Calculated properties

r2SCAN predicts that triclinic Ta$_{2}$Hf$_{4}$O$_{13}$ [P-1] has an atomic volume of 10.6 Å³/atom.
r2SCAN+U predicts that monoclinic Mn$_{3}$Sr$_{5}$As$_{2}$F$_{10}$ [Cm] has a D$_{calc}$ of 4.48 g/cc.
r2SCAN+rVV10 gives rhombohedral LuKO$_{2}$ [R-3m] a total magnetic moment per atom of 0.00 μB/atom.
r2SCAN+rVV10 gives monoclinic Sc$_{3}$CNF$_{2}$ [P2/m] a rigidity modulus of 51 GPa and an elastic modulus of 125 GPa.
r2SCAN+U+rVV10 predicts that orthorhombic MnBrCl [Pmn2$_{1}$] has a maximum altermagnetic splitting ΔE$_{max}$ of 0.27 eV, a mean altermagnetic band splitting of 0.062 eV and an energy of the lowest non-altermagnetic order relative to the lowest altermagnetic order of 12.3 meV per magnetic atom.
PBE gives tetragonal Be$_{2}$BaP$_{2}$ [I4/mmm] a total magnetic moment per atom of 0.00 μB/atom.
HSE06 gives monoclinic Zn$_{2}$Ca$_{2}$SiN$_{4}$ [C2/m] a calculated min. direct gap of 2.25 eV.
PBE predicts that BaBiF5 [C2/c] has an enthalpy of formation of -3.07 eV per atom.
r2SCAN+rVV10 gives triclinic Mo$_{2}$KO$_{4}$ [P-1] a B$_{0}$ of 104 GPa.
r2SCAN+U gives monoclinic Re$_{2}$CoO$_{8}$ [Cm] a total magnetic moment per atom of 0.00 μB/atom. In experiments on Re2CoO8 (P-3m1), the saturation moment per atom is 0.1818 μB (powder, 2 K, VSM M-H curve to 9 T).
r2SCAN predicts that quadruple perovskite Fe$_{4}$CdCu$_{3}$O$_{12}$ has an atomic volume of 9.5 Å³/atom.
r2SCAN predicts that rhombohedral HfMnO$_{3}$ [R32] has a D$_{calc}$ of 7.72 g/cc, an energy relative to the most stable decomposition products of 61 meV atom⁻¹ and an E$_{coh}$ of 6.60 eV per atom.
r2SCAN+U gives Mn2V4O13 [C2/m] an atomic volume of 12.3 Å³/atom.
PBE with spin-orbit coupling, by independent particles and with the shift to HSE06's gap, at long wavelengths predicts that ZnTe [F-43m] (gap: HSE06, wavelength: 589, thickness: 500) has a static refractive index (independent-particle approximation with spin-orbit coupling) of 2.79 and a long-wavelength birefringence in the independent-particle approximation with spin-orbit coupling of 0.000.
r2SCAN+rVV10 predicts that orthorhombic Sn$_{2}$TlSbO$_{8}$ [Imm2] has a total magnetic moment per atom of 0.00 μB/atom.
r2SCAN gives tetragonal ReMo$_{2}$O$_{6}$ [P4$_{2}$/mnm] (spin-unpolarized) a calculated energy gap of 0.00 eV.
r2SCAN predicts that orthorhombic SrGe$_{2}$ [Cmmm] has an atomic volume of 25.5 Å³/atom. Experiment gives SrGe2 (P-3m1) a volume of 25.11 Å³/atom (diffraction).
r2SCAN+D4 predicts that monoclinic Bi$_{3}$LiO$_{6}$ [P2$_{1}$/c] has a D$_{calc}$ of 9.01 g/cc and an energy relative to the most stable decomposition products of 40 meV atom⁻¹.
HSE06 gives monoclinic Be$_{2}$PO$_{4}$F [C2/c] a calculated min. direct gap of 8.16 eV.
r2SCAN predicts that orthorhombic MnCd$_{3}$Se$_{4}$ [Pmn2$_{1}$] has an atomic volume of 27.9 Å³/atom.
HSE06 gives orthorhombic HfP$_{2}$S$_{6}$ [Fdd2] a calculated min. direct gap of 3.38 eV.
r2SCAN+U gives monoclinic TiFe$_{3}$NaO$_{7}$ [C2] an enthalpy of formation of -2.09 eV per atom.
HSE06 predicts that KIO3 [R3c] has an atomic volume of 18.5 Å³/atom. Experiment gives KIO3 (P1) a volume of 17.78 Å³/atom (diffraction).
r2SCAN+rVV10 gives tetragonal SrCsSb [P4/nmm] a D$_{calc}$ of 4.02 g/cc and an E$_{coh}$ of 2.84 eV per atom.